DFT results

formula  space group  case  experiment  theory  remark  highest optical phonon frequency at Γ [cm^-1]
rocksalt PbSe  Fm-3m, No. 225  -1.6% biaxial strain in the (001) plane  unstrained PbSe (NaCl type, Fm-3m): zone-centre TO phonon 44 cm⁻¹ (77 K)  DFT (PBEsol)  without LO-TO splitting  74
In2AlAs3  P-3m1  -  -  PET-OMAD-S (machine-learned potential)  without LO-TO splitting  207
WPdSi  F-43m  -  -  DFT (PBEsol)  without LO-TO splitting  257
CHfNTi  P4/mmm, No. 123  -  -  MACE-MPA-0 (machine-learned potential)  without LO-TO splitting  558
hexagonal Na₃P  P6₃/mmc, No. 194  +1% biaxial strain in the (0001) plane  -  r2SCAN meta-GGA  without LO-TO splitting  231
Ni2GeSi  Pmm2  -  -  DFT (PBEsol)  without LO-TO splitting  367
vacancy-ordered double perovskite Cs₂I₆Te  -  at 0.5 GPa  -  DFT (PBEsol)  without LO-TO splitting  166
GaN₂Y  P-4m2, No. 115  -  -  LAK  without LO-TO splitting  607
AgLaSb₂  P4/nmm, No. 129  at 8 GPa  AgLaSb2 (P4/nmm) at ambient pressure: highest zone-centre phonon 151 cm⁻¹ (single crystal, 295 K, Raman)  DFT (PBEsol)  without LO-TO splitting  189
INa  Fm-3m, No. 225  at 1 GPa  INa (Fm-3m): highest zone-centre phonon 115 cm⁻¹ (film, far-infrared transmission)  PET-OMAD-S (machine-learned potential)  without LO-TO splitting  131
InGaBN3  Imm2  -  -  PET-OMat-S (machine-learned potential)  without LO-TO splitting  880
rock-salt LiCl  Fm-3m  at 5 GPa  LiCl (Fm-3m): highest zone-centre phonon 201 cm⁻¹ (film, far-infrared transmission)  PET-OMAD-S (machine-learned potential)  without LO-TO splitting  273
MoNTa  R3m, No. 160  -  -  PET-OMat-S (machine-learned potential)  without LO-TO splitting  588
HgMgS₂  P-4m2, No. 115  -  -  r2SCAN meta-GGA  without LO-TO splitting  349
rock-salt ScN  Fm-3m  at 6 GPa  ScN (Fm-3m): highest zone-centre phonon 340.7 cm⁻¹ (film, spectroscopic ellipsometry)  PET-OMAD-S (machine-learned potential)  without LO-TO splitting  365
CoCu2Al  P4/mmm  -  -  DFT (PBEsol)  without LO-TO splitting  327
N₂TaZr  P-6m2, No. 187  -  -  r2SCAN meta-GGA  without LO-TO splitting  658
alpha-quartz SiO2  P3121  +2.4% biaxial strain in the (0001) plane  unstrained SiO2 (P3221): highest zone-centre phonon 1157 cm⁻¹ (1.5 K, infrared reflectivity fit)  DFT (PBEsol)  without LO-TO splitting  1148
rorisite (CaClF)  -  +3% biaxial strain in the (001) plane  -  DFT (PBEsol)  without LO-TO splitting  326
AgMo  Cmme, No. 67  -  -  DFT (PBEsol)  without LO-TO splitting  221
diamond (C)  -  -0.8% biaxial strain in the (001) plane  unstrained C (diamond, Fd-3m): highest zone-centre phonon 1332 cm⁻¹ (single crystal, T2g, Raman)  DFT (PBEsol)  without LO-TO splitting  1326
2H delafossite CuInO₂  -  -  CuInO2 (3-layer polytype, R-3m): highest zone-centre phonon 678 cm⁻¹ (powder, Raman)  PET-OMAD-S (machine-learned potential)  without LO-TO splitting  705
rocksalt CsH  -  -  -  DFT (PBEsol)  without LO-TO splitting  403
antifluorite Na₂O  -  -  -  DFT (PBEsol)  without LO-TO splitting  281